Computed values

Q: What does GGA-PBE give for In3GaAlSb5 (Cm, monoclinic) (uniaxial strain ε = +1.5% along [100])?
A: The unit-cell parameter a is 15.40 Å, the lattice constant b is 4.563 Å, the lattice constant c is 11.22 Å, the calculated density is 5.111 g/cm3, the mean nearest-neighbor separation is 2.758 Å and the minimum first-shell coordination distance d$_{min}$ of Ga is 2.717 Å.

Q: What does GGA-PBEsol give for SnNbTe$_4$ (P3m1)?
A: The computed electronic band gap is 0.00 eV.

Q: What does r2SCAN+rVV10 give for ZrSeTe (P3m1)?
A: The mean atomic volume is 28.5 Å³/atom.

Q: What does GGA-PBEsol give for MoZrO$_4$ (P2$_1$) (+3% uniaxial strain parallel to [001])?
A: The electronic density of states near the Fermi level (within about 0.4 eV) is 0.361 states/eV per atom, the strain-induced change in total energy is 6.358 meV/atom and the uniaxial normal stress (compression negative) is 6.652 GPa.

Q: What does r2SCAN meta-GGA give for Cu$_2$Ru$_4$Ta$_3$Ti$_3$ (P-3m1) (ε$_{biax}$ = -1.2% in the (0001) plane)?
A: The strain along the (0001) plane normal is 1.148 %.

Task: estimate the GGA-PBEsol result for Al$_2$Ga$_4$N$_3$P$_3$ (P3m1) (P = 3 GPa).
Answer: mean atomic volume 15.0 Å³/atom

Q: What does WC give for ordered W$_{0.5}$Mo$_{0.5}$O$_3$ (P4mm)?
A: The computed direct gap E$_g$,dir is 0.186 eV.

Q: What does GFN1-xTB (tight binding) give for ordered Sn$_{0.25}$Si$_{0.75}$C (Amm2) (+0.8% uniaxial strain parallel to [100])?
A: The m$_h$* (harmonic average over directions) is 0.840 m_0, the strain-induced change in total energy is 0.798 meV/atom and the uniaxial normal stress (compression negative) is 2.736 GPa.

Q: What does PET-OMat-S (machine-learned potential) give for In$_2$Ag$_9$Au (Cmmm)?
A: The mean atomic volume is 18.6 Å³/atom.

In the lab, NbCs3O8 (I-42m) shows a highest zone-centre phonon of 835 cm⁻¹ (powder, room-temperature Raman).
Q: What does GGA-PBE give for NbCs$_3$O$_8$ (I-42m) (remark: without LO-TO splitting)?
A: The highest optical phonon frequency at Γ is 880 cm-1.

Q: What does PET-OMAD-S+D3(BJ) (machine-learned potential) give for Cd4Zn2Se3Te3 (Cm) (-3.6% uniaxial strain along [010])?
A: The strain-induced change in total energy is 5.438 meV/atom and the uniaxial normal stress (compression negative) is -1.709 GPa.

Experiment gives NiGe (Pnma) a volume of 13.40 Å³/atom (diffraction).
Q: What does DFT-LDA give for nickel germanide (P6$_3$/mmc)?
A: The mean atomic volume is 13.2 Å³/atom.